Calculated properties

Crystal, Space group, System, measured, Method, Remark, Result
cadmium orthosilicate, Fddd, "V(O) (q = 0) center, 28-atom cell", -, r²SCAN, -, average outward displacement of the defect's nearest neighbors -0.152 Å; largest atomic shift in the host crystal 0.369 Å
SnPtMg4, R-3m, -, -, LDA, -, density of states within about 0.4 eV of the Fermi energy 0.410 states/eV per atom
CrRbC2O6, R-3, "Ge(C) center, 1 in 8", -, HSE, doubtful: two programs disagree under PBEsol, substitution energy E_sub 1.17 eV
Sc2Zr2Fe2Si3Ge, Cm, -, -, r²SCAN, -, ΔHf -0.70 eV atom⁻¹
δ-Al3Pd2, -, "Ag(Pd) center, 1 in 18", -, GGA-PBEsol, -, density of states within about 0.4 eV of the Fermi energy 0.234 states/eV per atom
HgZn2S3, -, "(11-20) film, about 8 Å thick (on the ordered crystal's own axes)", -, HSE, -, calculated band gap Eg 2.69 eV
CuCo3Ru, R3m, "(11-20)-oriented surface, 6.3 Å film", -, GGA-PBEsol, -, calculated band gap Eg 0.00 eV
copper(II) metasilicate, P21/m, "Re(Cu) center, 1 in 6", "undoped CuSiO3 (dehydrated dioptase, R-3): band gap 3.52 eV (powder, 300 K, UV-VIS reflectance)", r2SCAN+rVV10, not the ground state, calculated widest DOS gap near the Fermi level EF 1.095 eV; calculated gap between the highest occupied and lowest unoccupied levels 0.000 eV
SnZrS4, -, "Bi(Sn) center in a sheet, 1 in 6", -, GGA-PBEsol, -, substitution energy E_sub 0.89 eV
stibnite diantimony trisulfide, Pnma, "Ge(S) center (2-fold site), 1 in 24", "undoped Sb2S3 (orthorhombic, Pnma): band gap 1.7 eV (300 K)", HSE, -, calculated widest DOS gap near the Fermi level EF 1.277 eV; calculated gap between the highest occupied and lowest unoccupied levels 1.277 eV
Ti4Nb4Mo4CoCu3, P-43m, -, -, MACE-MPA-0 (machine-learned potential), -, ΔHf -0.06 eV atom⁻¹
NiCo3Al2, P4/mmm, -, -, HSE, doubtful, average volume per atom 12.0 A^3/atom
Ru5PdGa6, Immm, "(001) surface, 19.1 Å film", -, HSE12s, doubtful: it includes the strain energy of another functional's geometry, surface energy σ 2.14 J/m2
Ti6C2N, P42/mnm, -, -, PBEsol+DMFT, -, highest long-lived on-site d-electron moment in the paramagnetic (PM) phase 0.102 μ_B; largest instantaneous d-shell moment m_inst 1.577 μ_B; m*/m_band 1.182
BiIn3Te, P21/m, -, -, PET-MAD-S 1.6 (machine-learned potential), doubtful: it relaxed to a cell whose proportions differ from the given one's by over 8%, bulk modulus K 11 GPa
NiTaSi, P-62m, -, -, GGA-PBEsol, -, average volume per atom 13.2 A^3/atom
BaAgSn, P4/nmm, "(100) surface, 7.3 Å film", -, HSE, -, electron work function 2.86 eV
HfVMo14, Cmmm, "neutral Mo vacancy (site 2 of 6), 32-atom cell, from the pure elements", -, r2SCAN+D3(BJ)-ATM, -, E_form 3.86 eV
Sb6S4Se2Te3, -, sheet, -, GGA-PBEsol, -, a 4.021 Å; b lattice parameter 10.63 Å; thickness between the outermost atoms 7.117 Å
HfSrSb2, R-3m, -, -, PET-OMat-S (machine-learned potential), -, average volume per atom 30.2 A^3/atom
Mg14GaSn, P4/mmm, "neutral O interstitial, 32-atom cell, from the pure elements", -, HSE, doubtful: it includes the strain energy of another functional's geometry, E_form -3.86 eV
HfV3C4, R-3m, -, -, MACE-MPA-0 (machine-learned potential), -, ΔHf -0.51 eV atom⁻¹
AuMn2Zr3, P4/mmm, -, -, GGA-PBEsol, -, bulk modulus K 156 GPa
Ta3Ti3WCo5, Imm2, -, -, TASK, -, magnetic moment per atom 0.49 μB/atom